With PET-MAD-S 1.6 (machine-learned potential), we obtain for ordered CdS₀.₅Te₀.₅ (space group R3m, no. 160) a volume of 30 Å³ per atom. Calculations on Al2 Co3 Cu8 Pt1 (space group Pm, no. 6) with HSE06 hybrid DFT (remark: doubtful: the cell isn't fully relaxed) yield a volume of 13 Å³ per atom. Calculations on ordered Hf₀.₂₅Zr₀.₂₅Ti₀.₅PdCuAl (space group I4̄2m, no. 121) with r2SCAN meta-GGA yield a volume of 15 Å³ per atom. Calculations on rock-salt TiN (space group Fm-3m) with SevenNet-l3i5 (machine-learned potential) yield a volume of 10 Å³ per atom. In experiments on it, the volume is 9.49 Å³/atom (diffraction). With r2SCAN meta-GGA, we obtain for ordered Zn₀.₅Hg₀.₅S₀.₂₅Te₀.₇₅ (space group Cm, no. 8) a volume of 30 Å³ per atom. With r2SCAN meta-GGA, we obtain for B3 V2 (space group Cmcm, no. 63) a volume of 8 Å³ per atom. When B3 V2 (Cmcm) is measured, the volume is 8.41 Å³/atom (diffraction). Calculations on Na2ScSbSe4 (space group P2/m) with SG4 yield a volume of 24 Å³ per atom. Calculations on Ca3 Ga3 Hf2 Ir3 Ti1 (space group Imm2, no. 44) with HSE06 hybrid DFT yield a volume of 17 Å³ per atom. With DFT (PBEsol), we obtain for Al1 La1 O6 Sc2 (space group R3, no. 146) a volume of 11 Å³ per atom. With r2SCAN+rVV10, we obtain for Cr1 Ir1 (space group Cmmm, no. 65) a volume of 13 Å³ per atom. With DFT (PBEsol), we obtain for ordered Ga₀.₅Al₀.₅P (space group P2/m, no. 10) a volume of 21 Å³ per atom. With rVV10, we obtain for Cs2LiAgCl4 (space group P4mm) a volume of 30 Å³ per atom. Calculations on Co10Ni5Pt (space group Immm) with MACE-MPA-0 (machine-learned potential) yield a volume of 11 Å³ per atom. With SOGGA, we obtain for LuLi5 (space group C2/m) a volume of 21 Å³ per atom. With r2SCAN+D3(BJ)-ATM, we obtain for Hf2CN4 (space group P-3m1) a volume of 12 Å³ per atom. Calculations on Cu3 Fe1 Zr4 (space group P4/mmm, no. 123) with EAM (force field) yield a volume of 16 Å³ per atom.